Calculated properties

| Compound | Symmetry | Case | experiment | Functional | Remark | Result |
|---|---|---|---|---|---|---|
| cubic Rb₂ZrF₆ (rubidium hexafluorozirconate) | Fm3̄m, #225 | - | - | DFT-r2SCAN | - | bulk modulus 16 GPa |
| triclinic MoOCl₄ (molybdenum oxytetrachloride) | P1̄, #2 | - | - | r²SCAN+rVV10 | - | computed band gap 1.42 eV |
| tetragonal KTcO₂F | P4/mmm, #123 | - | - | r²SCAN+rVV10 | - | largest atomic moment 1.30 μB; magnetisation 0.00 T; size of the spin polarisation at Fermi level 0.0 %; lead of parallel spins over the best other order -218 meV per magnetic atom |
| zinc blende copper(I) chloride | - | - | - | AFQMC on cohesion (against r²SCAN+rVV10) | - | correction by AFQMC to the cohesive energy -0.15 eV per atom |
| orthorhombic Cs₄Ag₂Te₃ | Cmcm, #63 | - | - | DFT-r2SCAN | - | volume 45.2 Å³/atom |
| Cs2LiInF6 | P63mc | - | - | DFT-r2SCAN | - | formation energy -3.01 eV/atom |
| Rb2IrCl6 | Fm-3m | - | - | r²SCAN+rVV10 | - | density 4.11 g/cm³; energy above competing phases -96 meV/atom; cohesive energy 3.42 eV/atom; states at Fermi level 0.67 per eV per atom |
| TaW4IrB2 | I4/mcm | - | - | DFT-PBE | - | volume 13.6 Å³/atom |
| rhombohedral Fe₂SiO₄ (iron orthosilicate) | R3m, #160 | - | Fe2SiO4 (Pnma): ordered moment 4.4 μB (single crystal, for Fe, single-crystal neutron diffraction) | DFT-r2SCAN | - | largest atomic moment 3.54 μB; magnetisation 1.36 T |
| tetragonal Ba₅Mn₂Sn₂Te₃ | I4/mmm, #139 | - | - | DFT-r2SCAN | - | formation energy -1.30 eV/atom |
| tetragonal Ni₂B (dinickel boride) | I4₁/amd, #141 | - | Ni2B (I4/mcm): volume 8.82 Å³/atom (diffraction) | DFT-r2SCAN | - | volume 9.5 Å³/atom |
| monoclinic Ba₂LaTaO₆ | P2₁/c, #14 | - | - | DFT-PBE | - | density 6.97 g/cm³; energy above competing phases -9 meV/atom; cohesive energy 6.58 eV/atom |
| tetragonal Mn₄FePt₅ | P4/m, #83 | - | - | DFT-r2SCAN | - | volume 14.6 Å³/atom |
| tetragonal CuNi₂F₆ | P4₂/mnm, #136 | - | - | DFT-HSE06 | - | computed band gap 3.93 eV |
| monoclinic RhAsP | P2₁/c, #14 | - | - | DFT-r2SCAN | - | magnetic moment 0.00 μB/atom |
| tetragonal HoAg₂Si₂ | I4/mmm, #139 | - | - | DFT-PBEsol | - | density 8.20 g/cm³; states at Fermi level 0.20 per eV per atom |
| SmCu5Sn | Pnma | - | - | the Hubbard-I limit (on PBEsol, with multiplets scaled to measurement) | - | height of the empty 4f level above the Fermi level 1.14 eV; valence of the lanthanide in the Hubbard-I limit 3 |
| monoclinic Ba₂GeP₂ | P2₁/c, #14 | - | - | r²SCAN+rVV10 | - | formation energy -1.07 eV/atom |
| trigonal Li₂ZnS₂ | P3m1, #156 | - | - | DFT-r2SCAN | - | density 2.88 g/cm³; energy above competing phases 42 meV/atom; cohesive energy 3.36 eV/atom |
| wurtzite ZnSe | P63mc | - | volume 22.39 Å³/atom (diffraction) | the RPA on the volume (on PBEsol's orbitals) | - | volume by the RPA 22.85 Å³ per atom |
| cubic BaIn₂O₄ | Fd3̄m, #227 | - | - | r²SCAN+rVV10 | - | bulk modulus 125 GPa |
| rhombohedral Sr₃RhO₆ | R3̄c, #167 | - | - | DFT-r2SCAN | - | volume 15.2 Å³/atom |
| orthorhombic Bi₂ONI | Cccm, #66 | - | - | r²SCAN+D4 | - | formation energy -0.54 eV/atom |
| TlAgHgO2 | C2/c | no spin | - | r²SCAN+rVV10 | - | bulk modulus 37 GPa |
| orthorhombic Li₄CuZnO₄ | Pmm2, #25 | - | - | DFT-r2SCAN | the magnetic order is undecided | magnetic moment 0.10 μB/atom |
| monoclinic Li₃Fe₂PdF₁₂ | P2₁/c, #14 | - | - | a study of an altermagnet's splitting in HSE06 (with r²SCAN+U's k-mesh correction) | from a coarse k-mesh | mean altermagnetic splitting in HSE06 0.020 eV |
| fluorite-type manganese(II) fluoride | - | - | MnF2 (P42/mnm): volume 13.11 Å³/atom (diffraction) | DFT-r2SCAN | - | volume 11.5 Å³/atom |
| tetragonal Na₄Ag₃Cl₇ | I4/mmm, #139 | - | - | r²SCAN+rVV10 | - | density 3.71 g/cm³; energy above competing phases 4 meV/atom; cohesive energy 3.17 eV/atom |
| tetragonal CaMgTe₂ | I4̄2d, #122 | - | - | DFT-HSE06 | - | computed least direct gap 3.56 eV |
| Fe2WO6 | I41/amd | - | - | DFT-PBE | - | computed least direct gap 1.22 eV |
| monoclinic Pb(SCN)₂ (lead thiocyanate) | C2/c, #15 | - | - | DFT-HSE06 | - | computed band gap 3.41 eV |
| Mn2NiCuAs2 | P-62m | - | - | DFT-r2SCAN | - | formation energy -0.31 eV/atom |